Q: What does optB88-vdW give for C3 Ge2 Pb5 (P3m1)?
A: The electronic DOS in a window of about ±0.2 eV centered on the Fermi energy is 0.277 states/eV per atom.

Task: estimate the RPBE result for PtPd4RuSi3 (Pm).
Answer: volume 14.9 Å³ per atom

Q: What does GLLB-SC give for Sc2AlN3 (Immm) (+2.25% shear strain between [001] and [100])?
A: The calculated bandgap energy is 1.96 eV.

Q: What does DFT-PBEsol give for L10 NiZn (P4/mmm) (+1% uniaxial strain along [110])?
A: The electronic DOS in a window of about ±0.2 eV centered on the Fermi energy is 0.317 states/eV per atom.

Q: What does DFT-PBE give for Mg6 S3 Se1 Te2 (P31m) (biaxially strained by +1% in the (0001) plane)?
A: The elastic strain energy is 1.244 meV atom⁻¹ and the ⟨σ$_{∥}$⟩ (tension positive) is 0.726 GPa.

Q: What does PET-OMat-S (machine-learned potential) give for Nb1 O8 Ti3 (C2/m) (biaxially strained by -3% in the (001) plane, cell otherwise fixed)?
A: The elastic strain energy is 31.54 meV atom⁻¹ and the ⟨σ$_{∥}$⟩ (tension positive) is -15.22 GPa.

Task: estimate the DFT (LDA) result for a sheet of Al1 S1.
Answer: ionization potential (IP) 5.39 eV

Q: What does DFT-PBE give for C1 Pb3 (Pm)?
A: The electronic DOS in a window of about ±0.4 eV centered on the Fermi energy is 0.376 states/eV per atom.

Task: estimate the GW (G₀W₀@PBE) result for Cl3 Y1 (P6$_{3}$/m) (P = 3 GPa).
Answer: calculated E$_{g}$^dir 6.221 eV

Q: What does PBE+D3(BJ) give for Al4 N3 P1 (P$\bar{6}$m2)?
A: The crystal density is 2.185 g/cm³, the average nearest-neighbor distance ⟨d$_{NN}$⟩ is 1.952 Å, the cell length a is 3.380 Å, the lattice parameter c is 13.89 Å and the mean distance between the aluminum site and the 3 closest atoms is 1.952 Å.

Q: What does DFT-PBE give for Hf1 O8 Si2 Zr1 (I$\bar{4}$m2) (-1.2% [100] uniaxial strain)?
A: The ε(0) is 12.9.

Q: What does DFT-PBE give for Bi1 F3 (P6$_{3}$/mmc)?
A: The volume is 13.4 Å³ per atom.
When Bi1 F3 (Fm-3m) is measured, the volume is 12.10 Å³/atom (295 K, diffraction).

Task: estimate the DFT-PBEsol result for Co1 Ru1 (Cm) (-1.5% [001] uniaxial strain).
Answer: net magnetic moment μ 0.15 μB/atom

Q: What does revTPSS give for Pb7 S2 Se5 (Immm) (remark: doubtful: it includes the strain energy of another functional's geometry)?
A: The formation energy per atom is -0.55 eV/atom.

Task: estimate the r2SCAN+D3(BJ) result for o-SiP$_{2}$ (Pbam) (+4.5% shear deformation between [010] and [001]).
Answer: calculated E$_{g}$^dir 1.351 eV
In experiments on unstrained SiP2 (Pbam), the optical gap is 1.89 eV (300 K, optical absorption).

Q: What does DFT-PBE give for Li4NH (I41/a)?
A: The conduction-band effective mass is 0.48 m0.

Task: estimate the MACE-MPA-0 (machine-learned potential) result for Au2 In1 (I4/mmm).
Answer: bulk elastic modulus 92 GPa

Task: estimate the DFT-PBE result for Al3 B3 Fe4 Sc2 (Cmcm).
Answer: net magnetic moment μ 0.00 μB/atom

Q: What does PET-MAD-S 1.6 (machine-learned potential) give for Sn3SSe2 (Immm)?
A: The volume is 26.5 Å³ per atom.

Task: estimate the rigid-ion Morse (force field) result for SrSnO3 (Cmcm) (at 7.5 GPa).
Answer: H − H(Pm$\bar{3}$m) -9.13 meV atom⁻¹

Task: estimate the HSE03 result for Ga1 In2 P2 Sb1 (P3m1).
Answer: calculated bandgap energy 0.59 eV

Q: What does DFT-PBEsol give for Li1 Ni1 O4 P1 (Pnma) (remark: not the ground state)?
A: The volume is 9.7 Å³ per atom.
Measurements on it find a volume of 9.81 Å³/atom (diffraction).

Task: estimate the SevenNet-0 (machine-learned potential) result for Al2 Cu1 Ti1 (P4/mmm) (remark: without LO-TO splitting).
Answer: maximum zone-center phonon frequency (no LO-TO splitting) 323 cm-1

Q: What does DFT-r2SCAN give for BeO (P42/mnm) (+2% biaxial strain in the (001) plane)?
A: The ε(0) is 7.1.
Experimentally, unstrained BeO (P63mc) has a static permittivity of 6.7 (at 1 GHz).

Task: estimate the DFT-r2SCAN result for Ge2 Ni2 Sr1 (I4/mmm).
Answer: electronic DOS in a window of about ±0.2 eV centered on the Fermi energy 0.599 states/eV per atom

Q: What does BLYP give for Bi1 Li1 O3 (R$\bar{3}$c) (biaxially strained by +2% in the (0001) plane, cell otherwise fixed)?
A: The calculated E$_{g}$^dir is 0.511 eV.
Experiment gives unstrained Bi1 Li1 O3 (Pccn) an optical gap of 1.8 eV (diffuse reflectance).

Q: What does PET-OMAD-S (machine-learned potential) give for tausonite (SrTiO$_{3}$)?
A: The volume is 11.8 Å³ per atom.
In the lab, it shows a volume of 11.85 Å³/atom (diffraction).

Q: What does DFT-r2SCAN give for ordered Ge$_{0.5}$Si$_{0.5}$O$_{2}$ (P2$_{1}$) (+0.5% [100] uniaxial strain)?
A: The volume is 15.5 Å³ per atom.

Q: What does DFT (LDA) give for Mg2 O3 Zn1 (P$\bar{3}$m1) (+1.6% [1$\bar{1}$00] uniaxial strain)?
A: The conduction-band effective mass is 0.30 m0.

Task: estimate the PET-OMAD-S (machine-learned potential) result for ordered Ta$_{0.5}$Nb$_{0.5}$N (P$\bar{6}$m2) (+1% [0001] uniaxial strain).
Answer: volume 10.7 Å³ per atom

Q: What does PET-MAD-S 1.6 (machine-learned potential) give for cubic K2SnCl6 (Fm-3m) (+1.5% biaxial strain in the (001) plane)?
A: The lowest zone-centre optic mode frequency (negative when imaginary) is -43.64 cm-1.

Q: What does DFT-PBE give for Cu1 P2 (P2$_{1}$/c) (biaxially strained by +0.5% in the (010) plane)?
A: The maximum first-shell bond length around copper is 2.491 Å.